DFT results

r2SCAN meta-GGA run on strontium ruthenium molybdenum oxide Sr3RuMoO7 [I4mm] finished: mean atomic volume = 13.3 Å³/atom
r2SCAN+U run on iron aluminum fluoride FeAlF6 [Fm-3m] finished: net magnetic moment μ = 0.00 μB/atom
DFT (PBEsol) run on BaCuO2 [Cmcm] finished: bandwidth of the frontier d states = 0.95 eV, maximum hopping amplitude t_max of the frontier d bands = 0.084 eV, dimensionality of the strong-hopping network = 2, spread of the on-site energies of the frontier d orbitals = 0.00 eV
r2SCAN+rVV10 run on vanadium selenide VSe4 [C2/c] finished: E_form = -0.47 eV/atom
r2SCAN+rVV10 run on potassium manganese cadmium phosphide K2Mn3Cd5P6 [R3m] finished: crystallographic density Dx = 4.56 g/cm3, cohesive energy (E_coh) = 2.89 eV/atom
r2SCAN meta-GGA run on magnesium vanadium oxide Mg2VO3 [P-3m1] finished: crystallographic density Dx = 4.30 g/cm3, energy relative to competing phases = 18 meV atom⁻¹, cohesive energy (E_coh) = 5.48 eV/atom
r2SCAN+rVV10 run on Bi2OSe2 [P21/c] finished: net magnetic moment μ = 0.00 μB/atom
r2SCAN+D4 run on Sb2O3 (antimony(III) oxide) [Fd-3m] finished: mean atomic volume = 17.3 Å³/atom; vs measured: volume 17.34 Å³/atom (diffraction)
r2SCAN+U run on magnesium manganese oxide MgMn4O8 [Imm2] finished: E_form = -2.06 eV/atom
r2SCAN meta-GGA run on AuCs2ClF8 [Immm] finished: E_form = -1.76 eV/atom
HSE06 hybrid DFT run on CsCuZnSe2 [Cccm] finished: calculated minimum vertical gap between the valence and conduction bands = 2.49 eV
DFT (PBE) run on BaI2O6 [C2/c] finished: E_form = -1.02 eV/atom; vs measured: formation enthalpy -1027 kJ/mol (298 K)
r2SCAN meta-GGA run on scandium nickel phosphide ScNiP [P-6m2] finished: net magnetic moment μ = 0.00 μB/atom
r2SCAN meta-GGA run on ramsdellite titanium dioxide finished: E_form = -3.27 eV/atom; vs measured: TiO2 (phase not stated): formation enthalpy -944.7 kJ/mol (298 K)
r2SCAN meta-GGA run on cesium cadmium niobium sulfide Cs2Cd3Nb2S9 [P1] finished: crystallographic density Dx = 3.47 g/cm3, energy relative to competing phases = 66 meV atom⁻¹
r2SCAN meta-GGA run on Rb2NpO4 [I4/mmm] finished: crystallographic density Dx = 6.02 g/cm3, energy relative to competing phases = -130 meV atom⁻¹, cohesive energy (E_coh) = 5.17 eV/atom
r2SCAN+U run on Pb2MnWO6 (lead manganese tungstate) [R3m] finished: crystallographic density Dx = 9.09 g/cm3, energy relative to competing phases = 12 meV atom⁻¹
r2SCAN+U run on calcium iron oxide CaFe11O16 [P1] finished: crystallographic density Dx = 4.85 g/cm3, energy relative to competing phases = 25 meV atom⁻¹
r2SCAN meta-GGA run on calcium palladium gold germanide CaPd2AuGe [P4/nmm] finished: E_form = -0.66 eV/atom
DFT (PBE) run on Fe4Mn2BP2 [Amm2] finished: largest atomic magnetic moment = 2.57 μ_B, net magnetization = 1.52 T, absolute spin polarisation at the Fermi level = 2 %, min(E_non-FM) − EFM = 82 meV per magnetic atom
r2SCAN meta-GGA run on sodium tungsten molybdenum oxide Na3W2Mo2O12 [P4/mmm] finished: E_form = -2.26 eV/atom
DD-r2SCANH with spin-orbit coupling run on LiBaPO4 (lithium barium phosphate) [I-4] finished: calculated energy gap = 9.07 eV
r2SCAN meta-GGA run on lanthanum iron antimonide La3FeSb6 [C222] finished: net magnetic moment μ = 0.00 μB/atom
r2SCAN meta-GGA run on lithium manganese germanide LiMn2Ge [Fm-3m] finished: calculated energy gap = 0.00 eV
DFT (PBE) run on europium nickel indium arsenide EuNi5InAs2 [P4/mmm] finished: largest atomic magnetic moment = 6.69 μ_B, net magnetization = 0.00 T, absolute spin polarisation at the Fermi level = 0.0 %, min(E_non-FM) − EFM = -1 meV per magnetic atom
r2SCAN+rVV10 run on cesium sodium gold arsenide CsNa2Au3As2 [R-3m] finished: net magnetic moment μ = 0.00 μB/atom
DFT (PBE) run on CrSCl [Pmmn] finished: net magnetic moment μ = 1.00 μB/atom
PBE0 run on RbAsF6 (rubidium hexafluoroarsenate) [Fm-3m] finished: calculated minimum vertical gap between the valence and conduction bands = 9.23 eV, crystallographic density Dx = 2.39 g/cm3, energy relative to competing phases = 7 meV atom⁻¹
DFT (PBE) run on rubidium vanadium telluride RbVTe2 [R-3m] finished: E_form = -0.55 eV/atom
r2SCAN+U run on V4HO5 [P2/c] finished: largest atomic magnetic moment = 1.73 μ_B, net magnetization = 0.00 T, min(E_non-FM) − EFM = -35 meV per magnetic atom
HSE06 hybrid DFT run on LiZnAl4As5 [I-4] finished: calculated energy gap = 1.93 eV
r2SCAN meta-GGA run on HfNiGe [Pnma] finished: mean atomic volume = 15.1 Å³/atom